When Cd1 I4 Pb1 (P3m1) is calculated with PET-OMAD-S+D3(BJ) (machine-learned potential), the incompressibility is 21 GPa.
We ran PBE+U on ordered CoW0.5Mo0.5O4 (C2/m) and found that its formation enthalpy is -1.83 eV atom⁻¹.
When Ga1 Hg1 P2 Zn1 (P2/m) is calculated with DFT (PBE), the mean distance d_avg of the 5 nearest atoms from the P site is 2.524 Å.
We ran DFT (PBEsol) on ordered Cd0.75Mg0.25Te (Cmmm) and found that its density of states within about 0.2 eV of the Fermi energy is 0.364 states/eV per atom.
In the lab, BaSe (Fm-3m) shows a band gap of 3.42 eV (NaCl type, single crystal, 2 K, indirect, X conduction band to Gamma valence band). We ran GW (G0W0 from PBE) on rock-salt BaSe (Fm-3m) and found that its calculated energy gap is 3.11 eV.
In experiments on Mg (P63/mmc), the volume is 23.24 Å³/atom (diffraction). We ran DFT (PBE) on α-Mg and found that its atomic volume is 22.8 Å³ per atom.
When NiAs-type ScTe (P63/mmc) (+3% equibiaxial strain in (0001)) is calculated with DFT (PBE), the softest optical mode frequency at q = 0 (negative if unstable) is 116.0 cm^-1.
We ran DFT (PBE) on Co2 Fe3 Mn1 (P4/mmm) (-3% equibiaxial strain in (001)) and found that its total magnetic moment per atom is 1.98 μ_B/atom.
We ran DFT (PBE) on GaAl4P3As2 (Imm2) (+1% biaxial strain in the (001) plane) and found that its distance from P to its farthest first-shell neighbor is 2.413 Å and its εzz (z normal to the (001) plane) is -0.948 %.
When Ag1 Co1 Ge2 (Pmn21) is calculated with DFT (PBEsol), the calculated energy gap is 0.00 eV.
We ran DFT (PBE) on In1 N3 Sc1 Y1 (I4mm) and found that its atomic volume is 13.2 Å³ per atom.
We ran MS2 on Hf1 Ir2 Nb1 O8 (C2/m) (remark: doubtful: it includes the strain energy of another functional's geometry) and found that its formation enthalpy is -2.00 eV atom⁻¹.
When cubic perovskite BaMoO3 (Pm-3m) (+2% biaxial strain in the (110) plane) is calculated with DFT (PBEsol), the atomic volume is 13.2 Å³ per atom.
We ran PBE+D3(BJ) on Au1 Cu2 I3 (P3m1) (remark: doubtful: the differences between the cells may be largely numerical noise or rounding) and found that its hole conductivity effective mass (directional harmonic mean) is 0.349 mₑ.
We ran PET-MAD-S 1.6 (machine-learned potential) on ordered Ge0.2Si0.8C (I-4m2) and found that its formation enthalpy is -0.20 eV atom⁻¹.
We ran rev-vdW-DF2 on SnReSe4 (P-3m1) and found that its total magnetic moment per atom is 0.15 μ_B/atom.
When MoReS2Se2 (R3m) is calculated with DFT-LDA (remark: doubtful: it includes the strain energy of another functional's geometry), the formation enthalpy is -0.62 eV atom⁻¹.
In the lab, unstrained MnNi3 (Pm-3m) shows a saturation moment per atom of 1.015 μB (ordered, annealed 3 weeks at 470 C, extrapolated to infinite field and 0 K, specific magnetization). We ran DFT (PBEsol) on L12 MnNi3 (under biaxial strain of +1% in the (111) plane, other dimensions fixed) and found that its total magnetic moment per atom is 1.15 μ_B/atom.
We ran DFT (PBEsol) on TaVP2 (C2) (+0.5% biaxial strain in the (001) plane) and found that its atomic volume is 14.5 Å³ per atom.
We ran DFT (PBE) on AgI (Pm-3m) (remark: doubtful: the cell is unstable against strain in DFT) and found that its elastic tensor component C11 is 69.14 GPa, its elastic tensor component C12 is 14.74 GPa and its elastic tensor component C44 is -18.90 GPa.
When chalcopyrite AgInS2 (I-42d) (-3% equibiaxial strain in (110)) is calculated with DFT (r2SCAN) (remark: without LO-TO splitting), the ω_max(Γ) is 333 cm^-1.
We ran PBE+D3(BJ) on a two-dimensional (2D) nanosheet of I2 Mg1 (uniaxial strain of +1.6% in the sheet plane, transverse to the shortest primitive vector) and found that its calculated energy gap is 3.60 eV.
We ran HSE06@PBE on ordered Ga0.5Al0.5As (P-4m2) and found that its calculated smallest valence-to-conduction band gap at the same k-point is 1.905 eV.
When Al1 Ga2 Gd1 O6 (R3) (under uniaxial strain of +0.75% in the [0001] direction) is calculated with DFT (PBEsol), the unit cell dimension a is 5.134 Å, the c is 13.65 Å, the theoretical density is 6.709 g/cc, the average nearest-neighbor distance is 1.947 Å, the minimum distance from Gd to its nearest neighbors is 2.202 Å and the distance from Gd to its farthest first-shell neighbor is 2.472 Å.